## ZrPtNi3Pd in Cm, Cm order with 42% unlike pairs
HSE06 hybrid DFT results
remark: doubtful: it includes the strain energy of another functional's geometry
ΔH<sub>f</sub>: -0.46 eV per atom

## YGe3O6H3 in R3m
vdW-DF-cx results
remark: doubtful: it includes the strain energy of another functional's geometry
ΔH<sub>f</sub>: -1.46 eV per atom

## Cs1 N2 V1 in Fd-3m, +0.5% strain applied along the [110] axis
DFT (PBEsol) results
average volume per atom: 17.8 A^3/atom

## BaIrAlO6 in P-31m
vdW-DF results
remark: doubtful: it includes the strain energy of another functional's geometry
ΔH<sub>f</sub>: -1.79 eV per atom

## Ir1 Ru1 Sc2 in Fm-3m
TASK results
density of electronic states g(E) within roughly 0.2 eV on either side of the Fermi level: 0.397 states/eV per atom
average Fermi velocity: 8.608 10⁵ m/s

## B1 TaC, under biaxial strain of -3.6% in the (111) plane
HSE06 hybrid DFT results
average volume per atom: 10.5 A^3/atom
measured: unstrained TaC (Fm-3m): volume = 11.04 Å³/atom (diffraction)

## Nb3 O8 Pt1 in Cm
DFT (PBEsol) results
average volume per atom: 13.7 A^3/atom

## Al3 Cu2 in I4/mmm
r2SCAN meta-GGA results
average volume per atom: 13.8 A^3/atom

## CuRu4Ni3 in P2/m
DFT (PBEsol) results
average volume per atom: 12.2 A^3/atom

## Ge5 Se7 in C2/m
DFT (PBEsol) results
density of electronic states g(E) within roughly 0.4 eV on either side of the Fermi level: 0.351 states/eV per atom

## FeCo2PtNi4 in Pmmm
EAM (force field) results
lowest optical-branch frequency at the BZ center (negative for an imaginary mode): 115.2 1/cm

## Sr2Er2Cr4O11 in Cmmm
PBE+U results
lattice parameter a: 7.847 angstrom
b lattice parameter: 15.27 angstrom
unit-cell parameter c: 3.855 angstrom

## Ag1 Pd2 Sn1 in P4/mmm
optPBE-vdW results
remark: doubtful: it relaxed to a cell whose proportions differ from the given one's by over 8%
density of electronic states g(E) within roughly 0.2 eV on either side of the Fermi level: 0.451 states/eV per atom
average Fermi velocity: 5.757 10⁵ m/s

## Bi1 P1 Sb2 Sc4 in P-3m1
DFT (PBEsol) results
average volume per atom: 23.3 A^3/atom

## θ-TaN in P-6m2, -1.2% biaxial strain in the (10-10) plane
revTPSS results
calculated E<sub>g</sub>: 0.00 eV
measured: unstrained TaN (ε, hexagonal B35): band gap = 0 eV (a metal, no gap)

## C7H7NO2Te4 in P21/c
rVV10 results
bulk modulus K: 16 GPa

## Cu5 Ir2 Ni1 in Pmmm
r2SCAN meta-GGA results
average volume per atom: 12.3 A^3/atom

## IrCo3Ni4Ge4 in P3m1
r2SCAN meta-GGA results
density of electronic states g(E) within roughly 0.4 eV on either side of the Fermi level: 0.583 states/eV per atom
spin polarization around the Fermi energy: -24.26 %
largest local spin magnetic moment μ<sub>spin</sub>: 1.471 μ_B

## Cu3 Mn1 Se2 Te2 in Cmm2
r2SCAN meta-GGA results
density of electronic states g(E) within roughly 0.2 eV on either side of the Fermi level: 0.597 states/eV per atom
spin polarization around the Fermi energy: 28.77 %
shear modulus (VRH average): 15.17 GPa
Hill Young's modulus E<sub>H</sub>: 37.38 GPa
largest local spin magnetic moment μ<sub>spin</sub>: 3.512 μ_B
Hill-averaged Poisson ratio: 0.232

## Ca1 Se2 Zn1 in I-42d
DFT (PBEsol) results
ΔH<sub>f</sub>: -1.17 eV per atom

## Cr3Co in Pm-3n
r2SCAN meta-GGA results
ΔH<sub>f</sub>: 0.29 eV per atom

## Ag1 Sr5 in P4/mmm, under biaxial strain of +2% in the (100) plane
r2SCAN meta-GGA results
calculated E<sub>g</sub>: 0.00 eV

## Sc2TaNbO8 in P2
SCAN results
remark: doubtful: it includes the strain energy of another functional's geometry
ΔH<sub>f</sub>: -3.48 eV per atom

## Mg2 S2 Se3 Zn3 in Imm2, under biaxial strain of +1% in the (010) plane
HSE06 hybrid DFT results
electron effective mass: 0.18 m_0

## C<sub>2</sub>H<sub>7</sub>N<sub>3</sub>S<sub>2</sub> in P-1
r²SCAN+D3(BJ) results
remark: doubtful: two programs disagree under rVV10
m<sub>h</sub>* (harmonic average over directions): 3.960 m_0

## ordered KBr<sub>0.5</sub>I<sub>0.5</sub> in P4/mmm
PET-OMat-S (machine-learned potential) results
ΔH<sub>f</sub>: -1.72 eV per atom

## Ga3 Mg1 Ni4 in R-3m
PET-OMat-S (machine-learned potential) results
ΔH<sub>f</sub>: -0.36 eV per atom

## S6 Ti1 W2 in P-6m2
rVV10 results
ΔH<sub>f</sub>: -1.01 eV per atom

## Te2Se in P63mc, +3% uniaxial strain along [0001], other dimensions held
r²SCAN+D3(BJ) results
total energy per atom referenced to zero strain: 2.248 meV per atom
tension-positive uniaxial stress: 0.800 GPa

## Ni1 Pt2 in Immm, in the ferromagnetic phase
DFT (PBEsol) results
ΔH<sub>f</sub>: -0.04 eV per atom

## C<sub>10</sub>H<sub>8</sub>N<sub>2</sub> in P2<sub>1</sub>/c
r²SCAN+rVV10 results
electron effective mass: 4.05 m_0

## cubic K<sub>2</sub>SnCl<sub>6</sub> in Fm-3m, under biaxial strain of +1% in the (001) plane
r2SCAN meta-GGA results
calculated density: 2.697 g cm⁻³
mean nearest-neighbour (NN) spacing: 2.685 angstrom
minimum distance from Sn to its nearest neighbors: 2.436 angstrom
distance from Sn to its farthest first-shell neighbor: 2.446 angstrom
strain perpendicular to the (001) plane: -1.045 %
measured: unstrained K2SnCl6 (cubic, Fm-3m): density = 2.71 g/cm³